Formula & Space group & System & observed & Method & Remark & Theoretical VBM–CBM gap [eV] \\
\hline
ScCsS$_2$ & R3m & (11$\bar{2}$0)-oriented surface, 13.4 Å film & - & HISS & - & 3.32 \\
Mg2Ga2S2Se3 & P-3m1 & - & - & HSE06+D3 & - & 1.67 \\
YbHBr & P4/nmm & - & - & RS-DDH & 4f levels left out & 5.94 \\
HfNb2P & Cmcm & - & - & DFT-r2SCAN & - & 0.00 \\
TiZr$_2$Hf$_2$Se$_{10}$ & Cm & isolated sheet, 2 layers & - & HSE06+D3 & - & 0.87 \\
NbNi3 & R-3m & (0001) surface, 19.2 Å film & - & HSE12 & - & 0.00 \\
CuPAsN & C2 & - & - & DFT-HSE06 & - & 0.00 \\
Bi$_2$Te$_2$Se & Cm & - & Bi2Te2Se (R-3m): band gap = 0.3 eV (n-type) & DD-PBE0 & - & 0.49 \\
AgIrZrSc & F$\bar{4}$3m & (1 1 0)-oriented surface, 9.3 Å film & - & SG4 & - & 0.00 \\
Y$_3$NdS$_6$ & P2$_1$/m & - & - & HISS & - & 2.07 \\
Ga3Al3Sb2PAs3 & Cm & - & - & B1WC & - & 1.57 \\
Cu$_4$Pt$_5$W & P4/mmm & - & - & vdW-DF & - & 0.00 \\
Tl2MnGeCl6 & R-3 & - & - & HISS & not the ground state & 3.55 \\
Zr2IrPtSi2 & Pmn21 & (100) surface, 3.9 Å film & - & DFT-HSE06 & - & 0.00 \\
Ga$_2$CdZn$_2$La$_2$ & C2/m & - & - & DFT (LDA) & - & 0.00 \\
AlGa$_5$Mn$_6$ & Cmmm & - & - & DFT-HSE06 & - & 0.00 \\
IrZrGe & Pnma & - & band gap = 0 eV (a metal, no gap) & DFT-r2SCAN & - & 0.00 \\
Al$_3$AuPt$_2$Zr$_3$ & P$\bar{6}$2m & (10$\bar{1}$0)-oriented surface, 17.7 Å film & - & HSE12s & - & 0.00 \\
AuPd$_3$Cr & C2/c & (1 1 0)-oriented surface, 8.6 Å film & - & MS1 & not the ground state & 0.00 \\
SnInSe$_3$ & P$\bar{3}$1m & - & - & HSE06+D3 & - & 0.87 \\
PbCuY & P6$_3$mc & (10$\bar{1}$0)-oriented surface, 3.9 Å film & - & r2SCAN+rVV10 & - & 0.00 \\
NaO$_2$Br & P2$_1$/c & (0 1 0)-oriented surface, 5.7 Å film & - & DFT-HSE06 & - & 3.72 \\
GaAlTi$_3$ & Cm & - & - & PBEsol+DMFT & - & 0.00 \\
SnGeTe$_3$ & Ima2 & (0 1 0)-oriented surface, 6.3 Å film & - & DFT-HSE06 & - & 0.00 \\
Y3PdZn2 & P4/mmm & - & - & DFT-HSE06 & - & 0.00 \\
Zn$_4$Cd$_2$STe$_4$Se & Cm & - & - & DFT-HSE06 & - & 1.45 \\
Ba$_4$N$_4$ClF & C2 & - & - & DFT-HSE06 & - & 0.00 \\
CuPtBiS3 & P212121 & (001) surface, 18.7 Å film & - & r2SCAN+D3(BJ)-ATM+SOC & - & 0.68 \\
GaAlAg$_4$ & Pmc2$_1$ & - & - & HISS+SOC & - & 0.00 \\
Ca3Cu7Mg2 & R-3m & - & - & DFT-r2SCAN & - & 0.00 \\
Nb$_2$Ta$_8$Zr & - & (001)-oriented slab, about 7 Å thick (on the ordered crystal's own axes), with W for the outermost Ta & - & DFT-r2SCAN & - & 0.00 \\
IrSrBN & P4/nmm & (1 0 0)-oriented surface, 13.1 Å film & - & r2SCAN+SOC & - & 0.00 \\